Simulation summary

[GGA-PBE] TaS2, freestanding sheet: density of states within about 0.2 eV of the Fermi level = 0.762 states/eV per atom
[SCAN] Sr2CuWO6 in No. 225: density of states within about 0.2 eV of the Fermi level = 0.196 states/eV per atom, spin polarisation near the Fermi level = -100 %, largest spin moment on one atom = 0.682 μB [experiment: Sr2CuWO6 (I4/m): ordered moment = 0.57 μB (for Cu, at 3 K, by neutron diffraction, on a powder)]
[revTPSS] ordered Sn0.375Si0.125Ge0.5 in No. 146, +2% equibiaxial strain in (0001): density of states within about 0.2 eV of the Fermi level = 0.338 states/eV per atom
[r2SCAN+rVV10] RuGeS4 in No. 65, external pressure of 2.5 GPa: density of states within about 0.2 eV of the Fermi level = 0.443 states/eV per atom